Simulation summary

Within DFT (r2SCAN), RhIrCu in P4/nmm is found to have a mean atomic volume of 13.2 Å^3/atom. C22H28N2O4 in P-1 was studied in r2SCAN+rVV10, where its mean atomic volume equals 8.4 Å^3/atom. Within DFT (r2SCAN), Ce2OSe2 in Ibam is found to have a mean atomic volume of 23.7 Å^3/atom. Ni4PtAl in C2/m was studied in DFT (r2SCAN), where its mean atomic volume equals 11.8 Å^3/atom. C8H24FeN2Se10Sn4 in I-4 was studied in r2SCAN+rVV10, where its mean atomic volume equals 15.1 Å^3/atom. CaGe3Rh in Cmmm was studied in DFT (r2SCAN), where its mean atomic volume equals 19.9 Å^3/atom. Within DFT (r2SCAN), AgCaPt in Cmcm is found to have a mean atomic volume of 20.8 Å^3/atom. In experiments on TiP2S6 (Fdd2), the volume is 24.13 Å³/atom (diffraction). TiP2S6 in Fdd2 was studied in DFT (r2SCAN), where its mean atomic volume equals 26.4 Å^3/atom. CdCl6FeTl2 in P4mm was studied in r2SCAN+U+rVV10, where its mean atomic volume equals 25.5 Å^3/atom. Experiment gives KYbMo2O8 (Pbcn) a volume of 15.13 Å³/atom (273 K, diffraction). Within DFT (r2SCAN), KYbMo2O8 in Pbcn is found to have a mean atomic volume of 15.2 Å^3/atom. Within DFT (r2SCAN), MnFeGe in Pnma is found to have a mean atomic volume of 12.9 Å^3/atom. Within r2SCAN+U, Na2ZnU2(C2O4)6·4H2O in P-1 is found to have a mean atomic volume of 11.0 Å^3/atom. Cl6CsCuTl in C2 was studied in r2SCAN+U+rVV10, where its mean atomic volume equals 31.5 Å^3/atom. Within DFT (r2SCAN), Nb12PtSn3 in Pmmm is found to have a mean atomic volume of 18.3 Å^3/atom. Measurements on Sr (Fm-3m) find a volume of 56.32 Å³/atom (diffraction). strontium in Fm-3m was studied in DFT (r2SCAN), where its mean atomic volume equals 57.2 Å^3/atom. Measurements on CoAs3 (Im-3) find a volume of 17.26 Å³/atom (diffraction). skutterudite cobalt triarsenide was studied in DFT (r2SCAN), where its mean atomic volume equals 17.2 Å^3/atom. Fe4Hf2ScSi4 in C2/m was studied in DFT (r2SCAN), where its mean atomic volume equals 14.6 Å^3/atom. Within r2SCAN+rVV10, Fr6I2Br3 in C2/m is found to have a mean atomic volume of 58.9 Å^3/atom. Within r2SCAN+rVV10, Li3RaSb2 in C2/m is found to have a mean atomic volume of 26.6 Å^3/atom. Within DFT (r2SCAN), Ta2NbAl2 in P4/mbm is found to have a mean atomic volume of 16.9 Å^3/atom. Pd15Cu4Au in P4/mmm was studied in DFT (r2SCAN), where its mean atomic volume equals 14.4 Å^3/atom. Within DFT (r2SCAN), PuPd6Au in P4/mmm is found to have a mean atomic volume of 16.4 Å^3/atom. LaMn2O7Sr2 in I4/mmm was studied in r2SCAN+U, where its mean atomic volume equals 12.5 Å^3/atom. Within DFT (r2SCAN), Ga2MnY in Cmcm is found to have a mean atomic volume of 18.8 Å^3/atom. Ce3LiO16P4 in P1 was studied in r2SCAN+U, where its mean atomic volume equals 12.5 Å^3/atom. ScInPo2 in R-3m was studied in r2SCAN+rVV10, where its mean atomic volume equals 32.4 Å^3/atom. Within r2SCAN+rVV10, FeLiN2Na2 in Ibam is found to have a mean atomic volume of 15.8 Å^3/atom. Within r2SCAN+rVV10, BaAu2SbSe4 in I222 is found to have a mean atomic volume of 29.1 Å^3/atom. Within DFT (r2SCAN), La4NiZn in F-43m is found to have a mean atomic volume of 28.1 Å^3/atom. Ag2MgTi in Fm-3m was studied in DFT (r2SCAN), where its mean atomic volume equals 17.5 Å^3/atom. Within DFT (r2SCAN), AsCaPPd2 in I4/mmm is found to have a mean atomic volume of 18.0 Å^3/atom. Within r2SCAN+rVV10, Cl6HgIrRb in P312 is found to have a mean atomic volume of 29.4 Å^3/atom.